First-principles data

compound  symmetry  case  functional  remark  result  expt.
Sn4Se5  #87  +3% [100]/[001] shear strain  GGA-PBEsol  -  electronic density of states near the Fermi level (within about 0.2 eV) 0.497 states/eV per atom; ΔE vs. the undeformed cell 0.756 meV per atom; tangential stress 0.309 GPa  -
HgCdCu4I8  #38  -  GFN1-xTB (tight binding)  -  V/N 33.2 Å3/atom  -
Al5Co2  #166  FM spin arrangement  r2SCAN meta-GGA  -  electronic density of states near the Fermi level (within about 0.4 eV) 0.497 states/eV per atom; spin polarisation of the electronic states near the Fermi level -31.81 %; highest spin magnetic moment among all atomic sites 0.951 μB  -
AuPt4Tb  #216  -  PET-OMat-S (machine-learned potential)  -  minimum optical phonon frequency ω_min at the Γ point (imaginary modes negative) 23.28 cm⁻¹  -
Sn4SSe3  #12  -2.4% [001] uniaxial strain, lateral dimensions fixed  MS0  -  calculated bandgap energy 0.00 eV  unstrained Sn4SSe3 (alloy, Pnma): band gap = 0.94 eV (300 K)
Mg2Pb2SSe3  #156  -  r2SCAN meta-GGA  -  hole effective mass (harmonic mean over directions) 0.609 m0  -
C6H4Br2O2Se  #7  at p = 1.5 GPa  r2SCAN+D3(BJ)  doubtful  hole effective mass (harmonic mean over directions) 3.773 m0  -
Ba2CaRu3O9  R-3m  on the lattice of Ba2SrRu3O9  r2SCAN meta-GGA  -  electronic density of states near the Fermi level (within about 0.4 eV) 0.589 states/eV per atom  -
Al5P2AsSb2  Cm  -  GGA-PBEsol  doubtful: it relaxed to a cell whose proportions differ from the given one's by over 8%  calculated bandgap energy 0.99 eV  -
NpSi2  C2/c  +2% biaxial strain in the (010) plane  PET-OMat-S (machine-learned potential)  -  V/N 18.7 Å3/atom  -
C16H22Br6F2N2Sn  #2  -  SevenNet-l3i5+D3(BJ) (machine-learned potential)  -  V/N 12.0 Å3/atom  volume = 12.91 Å³/atom (296 K, diffraction)
NaCl-type CoN  -  -  DFT-LDA  doubtful: it includes the strain energy of another functional's geometry  E − EZB 371.6 meV per atom  -
Br  Cmce  -  rVV10  doubtful  effective mass of electrons 1.54 m0  -
Co2TiZr  #225  (111) plane strained biaxially by -1.6%  r2SCAN meta-GGA  -  electronic density of states near the Fermi level (within about 0.2 eV) 0.595 states/eV per atom; Fermi-surface average of vF 3.462 10⁵ m/s; spin polarisation of the electronic states near the Fermi level 55.90 %; highest spin magnetic moment among all atomic sites 1.411 μB; ΔE vs. the undeformed cell 6.008 meV per atom; ⟨σ∥⟩ (tension positive) -3.798 GPa  -
SiGe8C7  #156  -  HSE06 hybrid DFT  doubtful: it includes the strain energy of another functional's geometry  enthalpy of formation 0.62 eV per atom  -
FeSbTe  P21/c  -  HSE06 hybrid DFT  -  V/N 19.9 Å3/atom  -